DFT results

With hybrid DFT (HSE06), we obtain for monoclinic Pb5CdSn2Se8 (space group Cm) a computed minimum direct band gap of 0.890 eV.
With SCAN0, we obtain for In2Al10AsP7Sb4 (space group Cm) (on the lattice of Ga2Al10AsP7Sb4) a computed minimum direct band gap of 1.583 eV.
Calculations on orthorhombic YSc3InN5 (space group Imm2) with DFT (r2SCAN) yield a computed minimum direct band gap of 1.125 eV.
With hybrid DFT (HSE06), we obtain for cubic BeHg3S4 (space group P-43m) a computed minimum direct band gap of 1.529 eV and an orientationally averaged effective hole mass (harmonic average) of 0.861 m₀.
Calculations on monoclinic Pb2HgO2Cl2 (space group C2/m) (biaxially strained by +2.4% in the (010) plane) with TASK yield a computed minimum direct band gap of 3.939 eV.
With HSE06+D3, we obtain for monoclinic CH4N2S (space group P2_1/c) (P = 8 GPa) (remark: doubtful: two programs disagree under rVV10) a computed minimum direct band gap of 5.031 eV.
Calculations on CCl2OS (space group P21/c) with HSE06+D3(BJ) yield a computed minimum direct band gap of 4.475 eV, a modulus of rigidity (Hill average) of 3.54 GPa, an E_VRH of 9.16 GPa and a ν (Hill average) of 0.293.
With DFT-PBEsol, we obtain for monoclinic Cd3Mg3S2Te4 (space group Pm) a computed minimum direct band gap of 0.777 eV.
Calculations on trigonal CsKSeF6 (space group P312) with MS2 yield a computed minimum direct band gap of 4.707 eV.
Calculations on trigonal In2ZrI6 (space group P-31m) (P = 3 GPa) with r²SCAN+rVV10 yield a computed minimum direct band gap of 0.491 eV.
Calculations on monoclinic C10F8 (space group P2_1/c) ([010] axis strained uniaxially by +1.6%) with HSE06+D3(BJ) yield a computed minimum direct band gap of 4.092 eV, a strain energy per atom of 0.087 meV atom⁻¹ and a σ (uniaxial, tension positive) of 0.138 GPa.
With PBEsol+D3(BJ), we obtain for triclinic C10H6Cl2N2S2 (space group P-1) (P = 2 GPa) a computed minimum direct band gap of 1.938 eV.
With hybrid DFT (HSE06), we obtain for rhombohedral ordered MgZr0.5Ti0.5O3 (space group R3) (under biaxial strain of +2.4% in the (11-20) plane, other dimensions fixed) a computed minimum direct band gap of 5.138 eV.
Calculations on Pb2Zn3S5 (space group R3m) (at 3 GPa) with DFT-PBEsol yield a computed minimum direct band gap of 0.875 eV.
With M05-2X, we obtain for orthorhombic CsNa2As (space group Pmmn) a computed minimum direct band gap of 2.646 eV.
With PBEsol+U, we obtain for a freestanding sheet of YI3 (constrained to the NpI3 lattice) a computed minimum direct band gap of 2.130 eV.
With evGW@r²SCAN, we obtain for scheelite-type RbReO4 (biaxially strained by +1% in the (100) plane) a computed minimum direct band gap of 8.407 eV.
With DFT (r2SCAN), we obtain for Bi2O2Te (space group I4/mmm) (+3% shear strain between [100] and [001]) (remark: doubtful: the gap is so narrow that the bands may be crossed or inverted) a computed minimum direct band gap of 1.395 eV.
With HSE06+D3(BJ), we obtain for trigonal HfSn3S8 (space group P3m1) (constrained to the TiSn3S8 lattice) a computed minimum direct band gap of 2.454 eV.
With rev-vdW-DF2, we obtain for orthorhombic SiTe (space group Cmc2_1) (Cmc2₁ starting structure) a computed minimum direct band gap of 0.425 eV.
With DFT (LDA), we obtain for double perovskite Ba2CdWO6 (P = 12 GPa) a computed minimum direct band gap of 3.204 eV.
Calculations on TlAsP2S6 (space group P21) (on the lattice of TlSbP2S6) with DFT-PBEsol yield a computed minimum direct band gap of 1.768 eV.
Calculations on SeS (space group P1) with DSH yield a computed minimum direct band gap of 3.329 eV.
Calculations on monoclinic ordered In0.6Al0.4P0.2Sb0.8 (space group C2) with GW (G0W0 from r²SCAN) yield a computed minimum direct band gap of 1.253 eV.
Calculations on Ca3SiO (space group Imma) with evGW@r²SCAN yield a computed minimum direct band gap of 0.958 eV. Experiment gives Ca3SiO (Imma) a band gap of 0.87 eV (powder, diffuse reflectance).
With r²SCAN+rVV10, we obtain for monoclinic Pt5PdS12 (space group C2/m) ([100] axis strained uniaxially by -0.8%) a computed minimum direct band gap of 0.885 eV.
Calculations on tetragonal CuAgTlAlS4 (space group I-4) with HSEsol yield a computed minimum direct band gap of 1.222 eV.
With PBEsol+D3(BJ), we obtain for monoclinic SiH2Br2 (space group C2/c) (P = 6 GPa) a computed minimum direct band gap of 3.900 eV.
With GW (G0W0 from HSE06), we obtain for rhombohedral K4CdAs2 (space group R-3m) a computed minimum direct band gap of 1.854 eV.
Calculations on RbCdInI4Br2 (space group C2) (+1.5% biaxial strain in the (001) plane, other dimensions held) with DD-RSH-CAM yield a computed minimum direct band gap of 4.135 eV.
Calculations on monoclinic Pb3CdSeTe3 (space group Cm) (biaxially strained by +3% in the (001) plane) with B3LYP yield a computed minimum direct band gap of 1.838 eV.
With mBJ, we obtain for monoclinic Ca3MgMo4O16 (space group C2) a computed minimum direct band gap of 3.465 eV.